[MEAM (force field)] hcp Co (P63/mmc), started as P-3m1: energy relative to the hcp structure = 0.00 meV/atom
[HSE06@PBE] double perovskite O₆Sr₂WZn (P2₁/c, #14), +2% isotropic strain within the (001) plane: calculated smallest direct gap = 5.099 eV
[r²SCAN+D3(BJ)] Cd₃S₂Se₂Zn (Cmm2, #35): volume = 25.0 Å³/atom
[r²SCAN] InO₃Sc (R3m, #160) (remark: doubtful): hole mass (harmonic mean over directions) = 0.777 m_e
[PBE+U] F₈Mn₂Sr (I422, #97): net moment = 0.00 μB/atom
[PBEsol] α-quartz SiO2 (P3221): bulk modulus = 33 GPa; vs experiment: bulk modulus 36.6 GPa (quartz, isotropic polycrystalline average)
[PW91] MnTe (R-3m, #166) (remark: doubtful): density of states within about 0.4 eV of the Fermi level = 0.247 states/eV per atom
[mBJ] Al₃Cd₂InSe₈ (C2, #5): hole mass (harmonic mean over directions) = 0.533 m_e
[optB88-vdW] CIn (Fm-3m, #225): volume = 14.1 Å³/atom
[PBE] beta′-NbRu: density of states within about 0.2 eV of the Fermi level = 1.200 states/eV per atom, mean Fermi velocity = 4.499 10⁵ m/s
[PBEsol] Au₂In₃Ni₂Sn₃ (P3m1, #156): calculated band gap = 0.00 eV
[PBEsol] Pt2Ge (Pnma): volume = 15.3 Å³/atom
[PBEsol+D3(BJ)] I₂SSb₂Se, sheet, strained +1.5% along both in-plane axes: electron affinity = 4.23 eV
[LDA] In2PSb (P3m1): volume = 28.9 Å³/atom
[PBEsol] Ba₂CuS₃ (P-6, #174), P = 1.5 GPa: net moment = 0.00 μB/atom
[r²SCAN] TaNbC2 (P-6), +1.6% biaxial strain in the (0001) plane: volume = 12.4 Å³/atom
[PBE] AlAsIn₂P₂ (Imm2, #44): mean electron mass = 0.07 m_e
[LDA] γ-Co₂O₄Si, +3% (001) biaxial strain, out-of-plane dimension fixed (remark: doubtful: the average over energy may be far from the value at the Fermi level itself, and can even change the other way): density of states within about 0.4 eV of the Fermi level = 0.617 states/eV per atom
[PBE] C₂TaZr (P4/mmm, #123): energy of formation = -0.79 eV/atom
[PBEsol] LiO₃Ta (Pnma, #62): lattice constant a = 5.072 Å, lattice constant b = 8.535 Å, lattice constant c = 4.693 Å, density = 7.711 g/cm³, mean distance to the nearest neighbour = 1.927 Å, shortest distance from Ta to another atom = 1.919 Å; vs experiment: LiO3Ta (3m, R3c): density 7.45 g/cm³ (single crystal)
[PBE+SOC] Hf2ZrTiO8 (C222), +3.6% biaxial strain in the (001) plane: volume = 14.1 Å³/atom
[LDA] C₃Si₂Ta (Imm2, #44): density of states within about 0.2 eV of the Fermi level = 0.372 states/eV per atom
[PBEsol] LiNbO3-type O₃SnZn (R3c, #161): lattice constant a = 5.286 Å, lattice constant c = 14.03 Å, density = 6.812 g/cm³, mean distance to the nearest neighbour = 2.009 Å; vs experiment: a = 5.262, c = 14.003 Å (powder)
[PBEsol] TlGaTeSe (Ama2): calculated band gap = 0.27 eV
[LDA] 2H-Te₂W (P6₃/mmc, #194): volume = 24.4 Å³/atom
[WC] SSeW, sheet: calculated band gap = 1.82 eV
[HSE06] AlBi₂O₆Sc (R3, #146): calculated smallest direct gap = 4.190 eV
[PBE] MoSSe, sheet: lowest optical phonon at the zone centre (negative if imaginary) = 199.4 cm⁻¹
[PBEsol] B₃InSb₄ (P-43m, #215): energy of formation = 0.52 eV/atom
[CHGNet 0.3.0 (machine-learned potential)] AlInO₂Ti₄ (P-6m2, #187), -0.8% isotropic strain within the (10-10) plane: energy relative to the unstrained cell = 0.613 meV/atom, mean in-plane stress, positive in tension = -0.897 GPa
[r²SCAN] Mg₂O₃Zn (P-3m1, #164), uniaxial strain ε = -1.6% along [0001]: lowest optical phonon at the zone centre (negative if imaginary) = 149.4 cm⁻¹, mean electronic relative permittivity = 3.447, long-wavelength refractive index (mean over directions) = 1.857, birefringence (extraordinary less ordinary index) = -0.028
[LDA] FeLaNi₄ (P-6m2, #187), +2.4% (11-20) biaxial strain, out-of-plane dimension fixed: density of states within about 0.2 eV of the Fermi level = 1.028 states/eV per atom, spin polarisation near the Fermi level = -61.59 %, largest spin moment on one atom = 2.746 μB; vs experiment: unstrained FeLaNi4 (alloy, P6/mmm): ordered moment 2.11 μB (for Fe, 20 K, neutron powder diffraction)